Simulation summary

## MgZr6Al in Amm2
GGA-PBEsol results
mean atomic volume: 20.9 Å³/atom

## W2MoSe6 in P-6m2, +1.5% biaxial strain in the (0001) plane
HSE06+D3 results
ε_⊥ (normal to the (0001) plane): -0.538 %

## ScSbSe3 in P21/m
r2SCAN+D3(BJ) results
m_e*: 0.70 m_0

## Y2Au5P2 in P4/mmm
HSE06 results
theoretical band gap: 0.00 eV

## C30H32N2O2 in P-1, under 2 GPa pressure
rVV10 results
mean atomic volume: 7.7 Å³/atom
measured: C30H32N2O2 (P-1) at ambient pressure: volume 9.14 Å³/atom (293 K, diffraction)

## rutile tin(IV) oxide in P42/mnm
DD-PBE0 results
theoretical min. direct gap: 3.177 eV
measured: band gap 3.8 eV (rutile, powder, UV-vis-NIR diffuse reflectance)

## Zr7AlN2 in Fm-3m
r²SCAN results
compression modulus: 145 GPa

## CuBiO2 in Pma2
LDA results
remark: without LO-TO splitting
highest-frequency Γ mode without LO–TO splitting: 534 cm-1

## AgAlO2 in P63/mmc, +2.25% shear strain between [0001] and [11-20]
SOGGA11 results
m_e*: 0.51 m_0

## Heusler Co2FeSi, uniaxial [111] strain of +3%, laterally clamped
MGGAC results
near-Fermi-level density of states (DOS, window half-width ≈ 0.2 eV): 0.154 states/eV per atom
Fermi-surface average of v_F: 9.910 10⁵ m/s
spin polarisation in the vicinity of the Fermi level: 84.79 %
maximum site-projected spin moment: 3.145 μ_B
measured: unstrained Co2FeSi (L2_1 full Heusler, Fm-3m): ordered moment 2.6 μB (for Fe, 300 K, XMCD at L2)

## In6GaP7 in R3
GAM results
m_e*: 0.08 m_0

## C18H10Cl2O2Se2 in P-1
DD-RSH-CAM results
theoretical min. direct gap: 2.767 eV

## Ca2IrNi3P4 in P-4m2
BEEF-vdW results
near-Fermi-level density of states (DOS, window half-width ≈ 0.2 eV): 0.571 states/eV per atom

## SbGa2NAs2 in Imm2
r2SCAN+D3(BJ) results
remark: doubtful: it includes the strain energy of another functional's geometry
ΔH_f: 0.05 eV atom⁻¹

## Y2Ag2MgGa2 in P-1, ordered, space group P-1
PET-OMat-S (machine-learned potential) results
G_Hill: 28.47 GPa
E_VRH: 74.99 GPa
highest Gamma-point phonon wavenumber of the calculated cell: 284.3 cm-1
energy relative to the ordered C2/m structure: 42.07 meV per atom
polycrystalline Poisson's ratio ν (Hill average): 0.317
longitudinal wave velocity of the polycrystalline aggregate: 4.142 km s⁻¹

## Cs3RbS2 in P-4m2
LDA results
compression modulus: 21 GPa

## Co2Sn3 in P63/mmc
PET-OMat-S (machine-learned potential) results
mean atomic volume: 18.9 Å³/atom

## LiCuZnHfS4 in P222, ε_[010] = -2%, uniaxial
GGA-PBEsol results
E_strain: 0.834 meV per atom
uniaxial stress (tension positive): -0.622 GPa

## Cu3ZnAl2 in P4/mmm
PET-MAD-S 1.6 (machine-learned potential) results
compression modulus: 119 GPa

## Nb2Mo3N5 in P-6m2
PET-OMat-S (machine-learned potential) results
compression modulus: 330 GPa

## KHBr2 in I4/mcm
BEEF-vdW results
lowest q = 0 optical phonon frequency ν_opt (minus sign if imaginary): 39.60 cm-1

## Co2CuPtTi2Si6 in Pm
MACE-MPA-0 (machine-learned potential) results
G_Hill: 39.64 GPa
E_VRH: 106.5 GPa
polycrystalline Poisson's ratio ν (Hill average): 0.343
longitudinal wave velocity of the polycrystalline aggregate: 5.313 km s⁻¹
v_t (polycrystal): 2.600 km s⁻¹
Debye characteristic temperature from elastic data: 351.6 K

## SnVMoS6 in P3m1, under 4 GPa pressure
rev-vdW-DF2 results
lattice constant a: 3.355 Å
c-axis lattice parameter: 16.38 Å
mass density: 4.763 g/cm^3
mean nearest-neighbour distance: 2.438 Å
minimum distance from Mo to its nearest neighbors: 2.438 Å
longest Mo–neighbour distance in the first coordination sphere: 2.438 Å

## C14H14Cl2N2OHg in P-1
HSE06+D3 results
theoretical min. direct gap: 2.928 eV

## MoRu4Ge3 in I4/mmm
SCAN results
net spin moment: 0.21 μ_B/atom

## Pt3Fe4 in R3
GGA-PBEsol results
mean atomic volume: 13.2 Å³/atom

## YbAu2 in P6/mmm
GGA-PBEsol results
mean atomic volume: 20.5 Å³/atom
measured: YbAu2 (I4/mmm): volume 19.53 Å³/atom (diffraction)

## SrPdP in P63/mmc
AM05 results
near-Fermi-level density of states (DOS, window half-width ≈ 0.2 eV): 0.572 states/eV per atom

## TbTlS2 in R-3m
GGA-PBEsol results
net spin moment: 1.50 μ_B/atom

## Hf5ZrSe3 in R3, constrained to the Hf5ZrS3 lattice
LDA results
theoretical band gap: 0.00 eV

## Pt3AgIn2 in P4/mmm
HSE06 results
remark: doubtful: it includes the strain energy of another functional's geometry
ΔH_f: -0.43 eV atom⁻¹

## Ba3NiO4 in R-3c, +1% uniaxial strain along [0001]
PBEsol+DMFT results
largest local d moment surviving at long times in the paramagnet: 1.886 μ_B
instantaneous d-shell moment (maximum over sites): 1.930 μ_B